hexagonal ZnS was studied in SCAN, where its hole mass (harmonic mean over directions) equals 0.491 m_e. Experiment gives it a hole mass of 0.49 m_e (in the basal plane, top). Within rSCAN, trigonal Sc₂InN₃ [No. 164] is found to have a volume of 12 Å³ per atom. rhombohedral TiTaCV [No. 160] was studied in MACE-MPA-0 (machine-learned potential), where its elastic constant C11 equals 313.9 GPa, its elastic constant C12 equals 139.9 GPa, its elastic constant C13 equals 106.8 GPa, its elastic constant C33 equals 282.9 GPa and its elastic constant C44 equals -11.79 GPa. trigonal TaWMo₂N₄ [No. 156] (uniaxially strained by -1% along [0001]) was studied in PBEsol, where its mean transverse strain equals 0.263 %. Within PBEsol, 2H-CuGaO₂ [No. 194] is found to have a calculated band gap of 0.7 eV. Measurements on CuGaO2 (delafossite) find an optical gap of 3.6 eV (direct absorption edge). Within SCAN, double perovskite Ba₂CaMoO₆ (under biaxial strain of -3% in the (001) plane) is found to have a volume of 14 Å³ per atom. Measurements on unstrained Ba2CaMoO6 (Fm-3m) find a volume of 14.71 Å³/atom (diffraction). tetragonal VTiCN [No. 123] was studied in PBEsol, where its elastic constant C13 equals 135.2 GPa, its elastic constant C33 equals 696.6 GPa, its elastic constant C44 equals 196.5 GPa, its Poisson's ratio (Hill average) equals 0.222, its longitudinal speed of sound in a polycrystal equals 10.12 km/s and its transverse speed of sound in a polycrystal equals 6.050 km/s. Within PBE, Ba2ZrTiSe6 [Pmm2] is found to have a volume of 28 Å³ per atom. monoclinic HgZn₇SeTe₇ [No. 6] (uniaxially strained by +2% along [001]) was studied in PBE, where its volume equals 30 Å³ per atom. Within PBE, monoclinic SnGe₃ [No. 8] is found to have a volume of 27 Å³ per atom. monoclinic TaW₅ [No. 10] was studied in PW91, where its volume equals 16 Å³ per atom. orthorhombic WMoS₄ [No. 51] (under 1 GPa pressure) was studied in PBE+D3(BJ), where its longest distance from S to its first shell of neighbours equals 2.404 Å and its change in volume equals -1.827 %. Within PBE, trigonal InAlN₂ [No. 156] (uniaxially strained by +2% along [0001]) (remark: doubtful) is found to have a mean electronic relative permittivity of 6.972. Within SevenNet-0 (machine-learned potential), GaAs is found to have a bulk modulus of 58 GPa. When it is measured, the bulk modulus is 75.2 GPa (300 K). Within LDA, monoclinic Al₂SiO₅ [No. 15] is found to have a calculated smallest direct gap of 5.955 eV. Measurements on Al2SiO5 (Pnma) find a band gap of 9.1 eV (single crystal, XPS valence edge plus core-level electron energy loss onset). Within HSE06@PBE, trigonal Hf₂ZrS₅Se [No. 156] (under biaxial strain of +0.75% in the (0001) plane) is found to have a calculated smallest direct gap of 2.215 eV. hexagonal Zr₃Co₃GeSi₂ [No. 174] was studied in SevenNet-l3i5 (machine-learned potential), where its volume equals 15 Å³ per atom. Cs4InNbBr12 [R-3m] (+1.6% uniaxial strain along [11-20], other dimensions held) was studied in PBE (remark: doubtful), where its electron effective mass equals 2.86 electron masses. rhombohedral CdZnO₂ [No. 160] (under biaxial strain of +0.5% in the (112̄0) plane) was studied in PBE, where its lowest optical phonon at the zone centre (negative if imaginary) equals 61.44 cm⁻¹. Within PBEsol, rhombohedral Ba₂STe [No. 166] (under biaxial strain of -1.5% in the (0001) plane) is found to have an energy relative to the unstrained cell of 3.172 meV/atom and a mean in-plane stress, positive in tension of -0.894 GPa. Within PET-OMat-S+D3(BJ) (machine-learned potential), rhombohedral Hf₃Si₃N₈ [No. 146] is found to have a volume of 12 Å³ per atom. Within r2SCAN, tetragonal BaAl₄ [No. 139] (under 8 GPa pressure) is found to have a change in volume of -11.14 %. Within PET-MAD-S 1.6 (machine-learned potential), CsW2O6 [Fd-3m] (-4.5% biaxial strain in the (001) plane) is found to have a volume of 14 Å³ per atom. tetragonal Li₂CuS₂ [No. 115] (P4̄m2 atomic arrangement with 33% mixed pairs) was studied in PET-OMAD-S (machine-learned potential), where its energy relative to the P-4m2 order with 67% unlike pairs equals 73.34 meV/atom. rhombohedral Al₇As₄Sb₃ [No. 160] (under biaxial strain of -0.5% in the (0001) plane) was studied in optB88-vdW, where its electron effective mass equals 0.09 electron masses. Within vdW-DF2, a freestanding sheet of Sn₂Se₃Te is found to have a density of states within about 0.2 eV of the Fermi level of 0.225 states/eV per atom. Within PW91+SOC, 1T-HfS₂ (sheared by +0.75% between the [11̄00] and [0001] axes) is found to have a calculated smallest direct gap of 1.706 eV. Within PBEsol, cubic ErCuSn [No. 216] (fixed ErAuSn cell) is found to have a magnetic moment of 0.9 μB per atom. trigonal Mg₂ZnS₃ [No. 156] was studied in PBE, where its bulk modulus equals 60 GPa. monoclinic TaPtAs₂Br₂ [No. 6] was studied in PBE+D3(BJ), where its lattice constant a equals 5.917 Å, its lattice constant b equals 3.257 Å, its lattice constant c equals 7.462 Å, its density equals 8.513 g/cm³, its mean distance to the nearest neighbour equals 2.578 Å and its β of the conventional cell equals 111.6 °. trigonal In₄TeSeS₂ [No. 156] was studied in rVV10, where its lowest optical phonon at the zone centre (negative if imaginary) equals 20.15 cm⁻¹. Within r2SCAN, monoclinic Na₂RuO₃ [No. 12] is found to have a density of states within about 0.4 eV of the Fermi level of 0.300 states/eV per atom, a spin polarisation near the Fermi level of -97.45 % and a largest spin moment on one atom of 1.450 μB.